Computed values

Within DFT-PBE, InAl2P3 (indium aluminum phosphide) [P3m1] (at a pressure of 4 GPa) is found to have a static permittivity of 11.1.

Within DFT-PBE, Mn [Fmmm] (at a pressure of 5 GPa) is found to have a density of states within about 0.4 eV of the Fermi level of 1.648 states/eV per atom and a largest spin moment on one atom of 1.326 μB. In experiments on Mn (I-43m) at ambient pressure, the ordered moment is 0.6 μB (for Mn).

the Fe-Pt compound FePt3 [P4/mmm] (at a pressure of 6 GPa) was studied in RPBE, where its density of states within about 0.4 eV of the Fermi level equals 0.859 states/eV per atom and its largest spin moment on one atom equals 3.332 μB. In the lab, FePt3 (phase not stated) at ambient pressure shows an ordered moment of 3.3 μB (for Fe).

Within DFT-PBE, a sheet of Mo2SSe3 (-1% uniaxial strain in its plane, at right angles to a shortest lattice vector) (remark: doubtful) is found to have an electron affinity of 3.83 eV.

Within DFT-PBEsol, Mg2CdZn2O5 (magnesium cadmium zinc oxide) [Imm2] (remark: doubtful) is found to have a hole mass (harmonic mean over directions) of 0.770 m_e.

Ni3O4 [I41/amd] (on the lattice of Mn3O4) was studied in HSEsol, where its net moment equals 0.57 μB per atom.

ordered Ge1.5Si1.5N4 [P-6] (biaxially strained by +2% in the (0001) plane, cell otherwise fixed) was studied in DFT-PBEsol, where its mean electron mass equals 0.35 electron masses.

Within SCAN, HfPtS4 (hafnium platinum sulfide) [P2/m] is found to have a mean electron mass of 0.44 electron masses.

Within DFT-PBE, a 2D form of SnPtS2Se2 is found to have an electron affinity of 4.66 eV.

Within mBJ, In2AlGaS6 (indium aluminum gallium sulfide) [P1] (remark: doubtful) is found to have a hole mass (harmonic mean over directions) of 1.247 m_e.

SnS (tin sulfide) [P4/nmm] was studied in DFT (LDA), where its calculated smallest direct gap equals 0.437 eV. Experiment gives SnS (orthorhombic, Pnma) a smallest direct gap of 1.3 eV.

Within SevenNet-0 (machine-learned potential), Sn2PbSi (tin lead silicide) [R3m] (remark: doubtful: it relaxed to a cell whose proportions differ from the given one's by over 8%) is found to have an energy of formation of 0.24 eV per atom.

the Ti-Ta-Ru compound Ti2TaRu3 [Cmmm] was studied in DFT-PBEsol (remark: doubtful), where its density of states within about 0.4 eV of the Fermi level equals 0.578 states/eV per atom.

Pb2TiAsO6 [Fm-3m] (at 4 GPa) was studied in DFT-PBEsol, where its calculated band gap equals 0.00 eV.

Within rev-vdW-DF2, In2Al4N5Sb [P3m1] (at a pressure of 2 GPa) is found to have a volume of 14.2 Å³ per atom.

Sr2HfTiO6 [I4/m] was studied in DFT-PBE (remark: doubtful: it includes the strain energy of another functional's geometry), where its energy of formation equals -3.24 eV per atom.

Within DFT-PBE, Y2O3 (yttrium oxide) [R-3c] is found to have a calculated band gap of 4.50 eV. Experimentally, Y2O3 (Ia-3) has a band gap of 5.6 eV (approximate value).

Within DFT-PBEsol, Zr2NO [R-3m] (at a pressure of 7.5 GPa) is found to have a change in volume of -3.006 %.

Within rVV10, AlBN2 [P-6m2] is found to have a volume of 12.6 Å³ per atom.

Nb5MoC3N3 [P3m1] was studied in DFT-PBE, where its density of states within about 0.4 eV of the Fermi level equals 0.440 states/eV per atom.

W3O8 [Cmmm] was studied in PET-OMAD-S (machine-learned potential), where its volume equals 11.4 Å³ per atom.

A 2D form of InCr2FeO4Br4 was studied in DFT-PBE (remark: not the ground state), where its net moment equals 0.89 μB per atom.

V2HfTa2C5 (vanadium hafnium tantalum carbide) [Immm] (+1.6% biaxial strain parallel to (010)) was studied in AM05 (remark: doubtful: the k-mesh, or the interpolation on it, may be too coarse), where its density of states within about 0.2 eV of the Fermi level equals 0.390 states/eV per atom.

Ga2AlPAs2 [P3m1] was studied in DFT-PBEsol, where its elastic Debye temperature equals 376.3 K.